DFT results

We ran r2SCAN on V2GaAl2 in C2/c (remark: metallic, and in good metals electrons carry most of the heat) and found that its bulk/shear modulus ratio is 1.96, its longitudinal sound velocity is 6.04 km s⁻¹, its shear-wave speed c_s is 3.33 km s⁻¹, its average sound velocity is 3.71 km s⁻¹, its Debye temperature is 451 K and its minimum lattice thermal conductivity is 1.2 W/mK. When monoclinic SnCa2O2Se2 in C2/m is calculated with r2SCAN, the cell volume per atom is 19.6 Å³ per atom. When orthorhombic Rh4Sr3Si4 in Immm is calculated with r2SCAN, the interband part of Im ε(ω) at a photon energy of 3 eV is 8.8 and the interband part of Im ε(ω) at a photon energy of 5 eV is 4.1. We ran r2SCAN on tetragonal CdPd2Pr2 in P4/mbm and found that its bulk modulus B is 77 GPa. We ran r2SCAN shifted to the HSE06 gap + SOC on LiI in P63/mmc and found that its ordinary refractive index at 589 nm is 2.09 and its refractive index for 589 nm light polarised parallel to the c-axis is 2.10. In the lab, LiI (Fm-3m) shows a refractive index of 1.955 (at 589.3 nm). In the lab, LiI (NaCl type, Fm-3m) shows a refractive index of 1.955 (at 589 nm, 291 K). When trigonal Zn2LiRb3F9 in P-3m1 is calculated with r2SCAN, the main component V_zz of the EFG tensor at Li is -0.03 ×10²¹ V/m², the main component V_zz of the EFG tensor at Zn is 0.71 ×10²¹ V/m², the Zn-site field-gradient asymmetry parameter is 0.00, the Zn quadrupolar coupling magnitude is 2.09 MHz and the highest zero-field quadrupole resonance frequency of the Zn nuclei is 0.626 MHz. We ran r2SCAN on Ni7Sn in Fm-3m and found that its calculated VBM–CBM gap is 0.00 eV. We ran r2SCAN+U+rVV10 shifted to the HSE06 gap on rhombohedral Mn3Ag2Br8 in R-3m and found that its direct absorption edge (α = 1 μm⁻¹) is 4.31 eV, its calculated onset energy in excess of the band gap E_g is 0.63 eV, its direct absorption edge (α = 10 μm⁻¹) is 4.83 eV, its α at 589 nm (direct transitions only) is 0.00 per μm and its photovoltaic efficiency limit of a 0.5 μm film from direct optical transitions is 0.0 %. We ran r2SCAN on triclinic Ir3WV in P-1 and found that its product of resistivity and electron mean free path along the least favourable axis is 16.8 ×10⁻¹⁶ Ω m². We ran r2SCAN on α-Ta5Si3 and found that its Ta 5d partial density of states at the Fermi level per eV per Ta atom is 0.53 and its Si 3p partial density of states at the Fermi level per eV per Si atom is 0.099. We ran r2SCAN on tetragonal RhFe2Mn in I-4m2 and found that its Mn 3d partial density of states at the Fermi level per eV per Mn atom is 0.50, its Fe 3d partial density of states at the Fermi level per eV per Fe atom is 1.19 and its Rh 4d partial density of states at the Fermi level per eV per Rh atom is 0.39. We ran r2SCAN+U on orthorhombic Ga2CoTeO8 in Cmmm and found that its Co–O nearest-neighbor distance is 1.83 angstrom, its Te–O nearest-neighbor distance is 1.91 angstrom and its Ga–O nearest-neighbor distance is 1.92 angstrom. We ran r2SCAN on orthorhombic Cu3PtZr4 in Pmm2 and found that its ⟨q_Bader⟩(Zr) is 1.45 e, its ⟨q_Bader⟩(Pt) is -1.98 e and its ⟨q_Bader⟩(Cu) is -1.27 e. We ran r2SCAN shifted to the HSE06 gap on Ag2HgCl2F2 in C2/m and found that its calculated onset energy in excess of the band gap E_g is 0.44 eV, its direct absorption edge (α = 10 μm⁻¹) is 3.54 eV, its α at 589 nm (direct transitions only) is 0.00 per μm and its photovoltaic efficiency limit of a 0.5 μm film from direct optical transitions is 10.3 %. We ran r2SCAN on cubic La12Si6Bi in Im-3 and found that its 5d orbital population per La atom (occupied states) is 2.2, its La 5d-band center vs. E_F (occupied states) is -1.48 eV, its 4f orbital population per La atom (occupied states) is 0.1, its La 4f-band center vs. E_F (occupied states) is -1.36 eV, its 3p orbital population per Si atom (occupied states) is 2.8 and its Si 3p-band center vs. E_F (occupied states) is -2.23 eV. We ran r2SCAN on YScCTe in P-3m1 and found that its Y 4d partial density of states at the Fermi level per eV per Y atom is 0.25, its Sc 3d partial density of states at the Fermi level per eV per Sc atom is 0.11, its C 2p partial density of states at the Fermi level per eV per C atom is 0.037, its Te 5s partial density of states at the Fermi level per eV per Te atom is 0.001 and its Te 5p partial density of states at the Fermi level per eV per Te atom is 0.12. When monoclinic SnAu2Ca8 in C2/m is calculated with r2SCAN, the interband part of Im ε(ω) at a photon energy of 0.5 eV is 48, the interband part of Im ε(ω) at a photon energy of 0.75 eV is 46, the interband part of Im ε(ω) at a photon energy of 1 eV is 35, the interband part of Im ε(ω) at a photon energy of 1.25 eV is 25, the interband part of Im ε(ω) at a photon energy of 1.5 eV is 20 and the interband part of Im ε(ω) at a photon energy of 2 eV is 11. When rhombohedral Cu2Rh7La3 in R-3m is calculated with r2SCAN, the reflectivity for light of wavelength 450 nm is 56 %, the reflectivity for light of wavelength 550 nm is 59 %, the reflectivity for light of wavelength 633 nm is 63 % and the reflectivity for light of wavelength 650 nm is 63 %. We ran r2SCAN on cubic Zr2Rh2O7 in Fd-3m and found that its 4d orbital population per Rh atom (occupied states) is 7.3, its band center ε_4d − E_VBM of occupied Rh states is -2.00 eV, its 4d orbital population per Zr atom (occupied states) is 1.7, its band center ε_4d − E_VBM of occupied Zr states is -5.48 eV, its 2p orbital population per O atom (occupied states) is 4.9 and its band center ε_2p − E_VBM of occupied O states is -4.58 eV. When HfPdCuZn in F-43m is calculated with r2SCAN, the unscreened Drude plasma energy is 5.04 eV, the lowest volume plasmon energy E_p is 13.50 eV, the −ε′/ε″ (633 nm) is 0.74, the solar absorptance α_s (opaque) is 40 %, the daylight transmittance of a 10 nm film is 53 % and the average interband ε₂ between 800 and 2500 nm is 40. We ran r2SCAN+rVV10 on triclinic C13H7CdNO5 in P-1 and found that its G is 10.4 GPa, its Young's modulus of elasticity is 27.5 GPa, its Poisson's ratio is 0.32, its theoretical density is 2.28 g/cm3, its bulk modulus B is 13.6 GPa and its universal anisotropy index (5G_V/G_R + K_V/K_R − 6) is 9.5. When monoclinic NpPb3Na2S6 in C2/m is calculated with r2SCAN+rVV10, the maximum integrated spin magnetization within an atomic sphere is 2.96 μB. When monoclinic CdLiRbS2 in C2/m is calculated with HSE06, the calculated lowest direct bandgap is 2.96 eV and the bandgap calculated with spin–orbit coupling (SOC) is 2.96 eV. When Eu2Zn2P3 in C2/m is calculated with r2SCAN, the volume scaling exponent of the magnetic moment is 0.02 and the bulk modulus B is 66.1 GPa. We ran r2SCAN+U on trigonal CoBiSeO6 in P-31c and found that its G is 82.6 GPa, its Young's modulus of elasticity is 213 GPa, its Poisson's ratio is 0.29, its theoretical density is 7.06 g/cm3, its bulk modulus B is 168 GPa and its universal anisotropy index (5G_V/G_R + K_V/K_R − 6) is 0.59. When monoclinic Ta2NaTe4 in C2/m is calculated with r2SCAN+rVV10, the interband part of Im ε(ω) at a photon energy of 3 eV is 9.2 and the interband part of Im ε(ω) at a photon energy of 5 eV is 12. When CsPr(SO4)2 in Pnna is calculated with r2SCAN, the average Bader volume of Cs is 34.6 Å^3, the average Bader volume of Pr is 16.9 Å^3, the average Bader volume of S is 3.4 Å^3 and the average Bader volume of O is 15.6 Å^3. When monoclinic Ag3Co(NH3)2(CN)6 in C2/c is calculated with r2SCAN+rVV10, the ⟨q_Bader⟩(Ag) is 0.63 e, the ⟨q_Bader⟩(Co) is 1.01 e, the ⟨q_Bader⟩(C) is 0.90 e, the ⟨q_Bader⟩(N) is -1.36 e and the ⟨q_Bader⟩(H) is 0.44 e. We ran r2SCAN on orthorhombic Mg2Ca4Sr in Cmmm and found that its Sr 4d partial density of states at the Fermi level per eV per Sr atom is 1.35 and its Ca 3d partial density of states at the Fermi level per eV per Ca atom is 0.86. When Ba2AgPuO6 in I4/m is calculated with r2SCAN+U, the 5f orbital population per Pu atom (occupied states) is 4.8, the band center ε_5f − E_VBM of occupied Pu states is -2.54 eV, the 2p orbital population per O atom (occupied states) is 4.8 and the band center ε_2p − E_VBM of occupied O states is -2.85 eV. We ran r2SCAN on tetragonal Co4Fe3Ge in P4/mmm and found that its Ge quadrupolar coupling magnitude is 3.65 MHz and its highest zero-field quadrupole resonance frequency of the Ge nuclei is 0.608 MHz. We ran r2SCAN+U+rVV10 on monoclinic MnRa2Cl6 in P2_1/c and found that its main component V_zz of the EFG tensor at Ra is 7.38 ×10²¹ V/m², its Ra-site field-gradient asymmetry parameter is 0.78, its main component V_zz of the EFG tensor at Mn is 2.05 ×10²¹ V/m², its Mn-site field-gradient asymmetry parameter is 0.62, its Mn quadrupolar coupling magnitude is 16.3 MHz and its highest zero-field quadrupole resonance frequency of the Mn nuclei is 4.61 MHz.